First-principles data

Ca1 Gd2 O1 S3 [Pnma] by PBE+U => net magnetic moment 2.00 μB per atom
Fe1 Ni1 [R-3m] by GGA-PBE => net magnetic moment 1.54 μB per atom [observed: Fe0.5Ni0.5 (alloy, Fm-3m): saturation moment per atom = 1.56 μB (single crystal, 300 K, disordered, volume magnetization)]
Cd1 Mn3 O16 Rh8 [P-4m2] by r²SCAN => net magnetic moment 0.18 μB per atom
Br4 Fe1 Rb1 [P4/mmm] by HSE => net magnetic moment 0.00 μB per atom
Al1 As1 Fe1 Mn1 [P2₁] by WC => net magnetic moment 0.78 μB per atom
SrCoO₃ (strontium cobaltite) [Pm-3m], constrained to the SrSnO₃ lattice by GGA-PBEsol => net magnetic moment 0.65 μB per atom [observed: unstrained SrCoO3 (cubic perovskite, Pm-3m): saturation moment per atom = 0.5 μB]
Co1 Fe2 Ni1 [P4/mmm] by LDA (VWN) => net magnetic moment 1.79 μB per atom
colquiriite-type LiCaVF6 [P-31c] by PBE+U => net magnetic moment 0.22 μB per atom